First-principles data

formula, space group, system, theory, result, measured
trigonal Lu2O2S, P-3m1, -, HSE06, calculated band gap 4.20 eV, "band gap = 4.48 eV (powder, diffuse reflectance)"
orthorhombic Li3I2Br, Cmc21, (310) surface plane, r²SCAN+rVV10, surface energy per unit area 0.23 J/m^2, -
HfZr2, P6/mmm, (20-21) surface, r²SCAN, E_vac − E_F 3.20 eV, -
hexagonal LaAl2, P6/mmm, vacancy: Al, "r²SCAN, with the LDA for the positron", positron lifetime in the defect-free lattice 213 ps; fraction of the positron density within 2 Å of the Al vacancy 54 %, -
rhombohedral Zr5C4, R-3m, -, r²SCAN, E_form -0.91 eV/atom, -
tetragonal FeRh, P4/nmm, -, r²SCAN, atomic volume 13.3 A^3/atom, FeRh (Pm-3m): volume = 13.41 Å³/atom (diffraction)
GaHf4S8, R-3m, -, r²SCAN, crystallographic density D_x 5.44 g/cm3; decomposition energy (negative if stable) 57 meV per atom; E_coh 5.60 eV/atom; electronic DOS g(E_F) 0.32 per eV per atom, -
tetragonal CdAl2SiP4, I-4, (100) surface plane, r²SCAN+rVV10, surface energy per unit area 1.18 J/m^2, -
cubic Sr3LaO4, Pm-3m, -, r²SCAN+rVV10, elastic shear modulus 63 GPa; Young's modulus 159 GPa, -
Ca3CdZnAs2S2, R3m, -, r²SCAN+rVV10, magnetic moment per atom 0.00 μB per atom, -
tetragonal TaNbIr, I4mm, -, r²SCAN, magnetic moment per atom 0.00 μB per atom, -
zinc-blende AlP, F-43m, -, r²SCAN+rVV10, E_form -0.73 eV/atom, formation enthalpy = -39.8 kcal/mol (298 K)
orthorhombic Cr2C, Pnnm, (011) surface plane, r²SCAN, E_vac − E_F 4.20 eV, -
NdErNi, Cmcm, -, r²SCAN, E_form -0.27 eV/atom, -
sphalerite ZnSe, -, copper on the zinc site, "r²SCAN+rVV10, against HSE06's band edges", E_A − E_V for Cu 1.09 eV; deepest defect level measured from the nearest band edge 1.09 eV, -
Ti25Pd27Sn26, R3, "neutral Sn vacancy, Sn-rich", r²SCAN, E_f 3.16 eV, -
orthorhombic Ta3Co3GaSb2, Imm2, -, r²SCAN, crystallographic density D_x 11.47 g/cm3; decomposition energy (negative if stable) 58 meV per atom; E_coh 5.38 eV/atom; electronic DOS g(E_F) 0.48 per eV per atom, -
Cs2SiF6, Fm-3m, -, r²SCAN, atomic volume 19.5 A^3/atom, volume = 19.52 Å³/atom (diffraction)
tetragonal KScOF2, P4/mmm, -, HSE06, calculated minimum direct band gap 5.61 eV, -
triclinic Ca23ZrW7PoO48, P-1, -, r²SCANh, E_form -2.99 eV/atom, -
monoclinic W3TeS5, Pm, -, "an optimally tuned hybrid (PBE-based, with a spin-orbit correction)", calculated difference between the minimum direct gap and the fundamental gap with the optimally tuned hybrid functional 0.31 eV, -
orthorhombic Bi2MgSe4, Imma, -, r²SCAN, B_0 45 GPa, -
full-Heusler LiPd2Si, -, -, r²SCAN, atomic volume 12.9 A^3/atom, -
tetragonal CaLaN3, I41md, -, r²SCAN, B_0 107 GPa, -
triclinic NaLi2Ge3SeS5, P-1, -, "the study of doping limits (r²SCAN, against HSE06's band edges)", n-type doping limit below the conduction band minimum 0.78 eV, -
monoclinic Zr2N2Po, P21/m, -, r²SCAN, B_0 103 GPa, -
orthorhombic Ge7V3O20, Cmmm, -, r²SCAN+U, OER overpotential 0.40 V; ΔG(OH* → O*) 1.63 eV; OH adsorption free energy 0.38 eV, -
Mo3Te4, R-3, -, r²SCAN, magnetic moment per atom 0.00 μB per atom, -
triclinic W4Sb(N2)(N3)23, P1, NM calculation, HSE06+D3, calculated band gap 1.20 eV, -
monoclinic NaLiRh5CuAu4In20, Cm, (100) surface plane, RPBE, non-dissociative CO2 adsorption energy with the RPBE functional -0.54 eV, -
Ag2GaO4, I41/amd, (101) surface, r²SCAN, surface energy per unit area 0.57 J/m^2, -
tetrataenite (FeNi), -, (101) surface plane, r²SCAN, E_vac − E_F 4.90 eV, -